WC run on B1 indium(III) phosphide finished: N(E) within ~0.2 eV of EF = 0.542 states/eV per atom, mean magnitude of the group velocity on the Fermi surface = 7.510 10⁵ m/s, shear modulus (VRH average) = 38.54 GPa, Young's modulus E in the Hill approximation = 100.3 GPa, elastic constant C11 = 170.2 GPa, elastic constant C12 = 40.79 GPa [experiment: InP (F-43m): shear modulus 34.3 GPa (isotropic average of measured elastic constants), Young's modulus 86 GPa]
r²SCAN run on As2Ba3Cr2O5Sc2 (space group I4/mmm, no. 139) (remark: doubtful: it includes the strain energy of another functional's geometry) finished: ΔHf = -2.52 eV per atom
r²SCAN run on GeHfMg2O6 (space group R3, no. 146), R3 configuration, 23% heteroatomic pairs finished: volume per atom = 10.5 A^3/atom
mBJ run on zinc-blende magnesium selenide, -3% isotropic strain within the (001) plane finished: onset of the high-absorption region (α ≥ 10/μm) = 5.140 eV, R(589 nm) = 12.23 %, refractive index n (λ = 589 nm) = 2.076, k at 589 nm = 0.000, refractive index n (λ = 193 nm) = 3.032, k at 193 nm = 1.737 [experiment: unstrained MgSe (rock salt, Fm-3m): refractive index 2.44 (at 589 nm)]
r²SCAN run on Ge4N3P5 (space group R3, no. 146), keeping the Sn4P5N3 lattice finished: mean NN distance = 1.845 Å, average distance from the Ge site to its 6 nearest neighbors = 2.577 Å
r²SCAN run on Zn8AlGa (space group C2/m), -0.5% biaxial strain in the (001) plane finished: N(E) within ~0.2 eV of EF = 0.275 states/eV per atom, energy difference ΔE with respect to the unstrained lattice = 0.353 meV/atom, mean in-plane normal stress in the tension-positive convention = -0.695 GPa
r²SCAN run on AgNaSe (space group Cmme, no. 67) (remark: doubtful: it relaxed to a cell whose proportions differ from the given one's by over 8%) finished: Debye temperature derived from elastic moduli = 112.4 K
HSE06+D3 run on C28H12F4N4O2S2 (space group P-1), at 1 GPa finished: computed minimum vertical band gap = 0.794 eV
r²SCAN run on anti-ReO3 cuprous nitride, biaxially strained by +1.6% in the (110) plane, cell otherwise fixed finished: energy difference ΔE with respect to the unstrained lattice = 5.907 meV/atom, mean in-plane normal stress in the tension-positive convention = 4.187 GPa
PBEsol run on HgO7V2Zn (space group C2/m, no. 12), C2 configuration, 67% heteroatomic pairs finished: volume per atom = 13.2 A^3/atom
MS1 run on Ba2GeHfO6 (space group P4/mmm, no. 123) finished: ΔHf = -2.89 eV per atom
rVV10 run on Ti2VPtN (space group P4/mmm) finished: N(E) within ~0.2 eV of EF = 0.762 states/eV per atom
PET-OMAD-S+D3(BJ) (machine-learned potential) run on As4Ga6InP3 (space group R3m, no. 160) finished: lowest optical phonon frequency at Γ (imaginary shown as negative) = 32.17 cm⁻¹
r2SCAN-L run on Co4Cu3Si (space group I4/mmm, no. 139) (remark: doubtful: it relaxed to a cell whose proportions differ from the given one's by over 8%) finished: volume per atom = 11.0 A^3/atom
r2SCAN+rVV10 run on LaFe2Zn2C (space group P4/mmm), on the lattice of LaRu2Zn2C finished: net magnetic moment μ = 0.78 μB per atom
PET-MAD-S 1.6 (machine-learned potential) run on cubic BaTiO3 (space group Pm-3m), -1.6% biaxial strain in the (001) plane finished: energy difference ΔE with respect to the unstrained lattice = 7.166 meV/atom, mean in-plane normal stress in the tension-positive convention = -5.797 GPa
r²SCAN run on FeInRuV (space group F-43m, no. 216) (remark: doubtful: a missing or small moment may come from starting with too little spin, or none) finished: ΔHf = 0.05 eV per atom
PBEsol run on Pb3Se2Te (space group P2/m) (remark: doubtful: the gap is so narrow that the bands may be crossed or inverted) finished: computed E_gap = 0.02 eV
PET-OMat-S (machine-learned potential) run on Cd2S2TeZn (space group P3m1, no. 156), +0.75% [1-100] uniaxial strain finished: energy difference ΔE with respect to the unstrained lattice = 0.197 meV/atom, tension-positive uniaxial stress = 0.309 GPa
optPBE-vdW run on brookite TiO2 (space group Pbca) finished: hole effective mass (harmonic mean over directions) = 1.519 m_e [experiment: TiO2 (anatase, I41/amd): hole mass 0.8 m_e]
r²SCAN run on Fe3IrPd2Rh2 (space group Fmmm, no. 69) finished: N(E) within ~0.2 eV of EF = 0.589 states/eV per atom, spin polarisation in the vicinity of the Fermi level = 0.71 %, largest atomic spin magnetic moment = 3.220 μB
r²SCAN run on Ga2LaZn4 (space group Cmmm, no. 65) finished: ΔHf = -0.38 eV per atom
r²SCAN run on Br4ClCs2In (space group I4mm, no. 107) finished: ΔHf = -1.73 eV per atom
PBEsol run on AuCa2Co3 (space group R-3m, no. 166) finished: N(E) within ~0.2 eV of EF = 0.835 states/eV per atom, spin polarisation in the vicinity of the Fermi level = -55.47 %, largest atomic spin magnetic moment = 1.359 μB, orbital moment of the most magnetic element = 0.079 μB, shear modulus (VRH average) = 47.18 GPa, Young's modulus E in the Hill approximation = 123.0 GPa
r²SCAN run on Al3CuRu (space group I4mm, no. 107) finished: volume per atom = 13.5 A^3/atom
PET-OMAD-S (machine-learned potential) run on YCuTe2 (space group C2/m) finished: bulk modulus = 43 GPa
PBEsol+D3 run on Al3Au5 (space group P4/mmm, no. 123) finished: N(E) within ~0.2 eV of EF = 0.230 states/eV per atom
r2SCAN+D3(BJ) run on C10H8Cl2AgI2N2 (space group P-1, no. 2), -1.2% isotropic strain within the (001) plane finished: N(E) within ~0.4 eV of EF = 0.110 states/eV per atom, energy difference ΔE with respect to the unstrained lattice = 0.292 meV/atom, mean in-plane normal stress in the tension-positive convention = -0.284 GPa
RPA@r2SCAN run on RbAlBiH (space group R3m) finished: ΔHf = -0.37 eV per atom
HSE06 run on AsCd6Cs3P5Rb3 (space group P31m, no. 157), -1.5% [1-100] uniaxial strain finished: unit-cell edge length a = 7.642 Å, c-axis length = 11.24 Å, theoretical density = 4.512 g/cm^3, mean NN distance = 2.954 Å, minimum first-shell distance around Cs = 3.841 Å, longest center-to-vertex distance in the Cs coordination polyhedron = 3.932 Å
MACE-MPA-0 (machine-learned potential) run on Sr2CaSn3O9 (space group Pm) finished: lowest optical phonon frequency at Γ (imaginary shown as negative) = 45.88 cm⁻¹
optPBE-vdW run on Al3Mn2Ru (space group P4/mmm, no. 123) finished: N(E) within ~0.2 eV of EF = 0.744 states/eV per atom, spin polarisation in the vicinity of the Fermi level = -60.58 %, largest atomic spin magnetic moment = 2.131 μB, magnetocrystalline anisotropy energy (MAE, easy axis positive) = 0.067 meV/atom, magnetocrystalline anisotropy energy per unit volume (positive values favor an easy axis) = 0.806 MJ/m³, orbital moment of the most magnetic element = 0.045 μB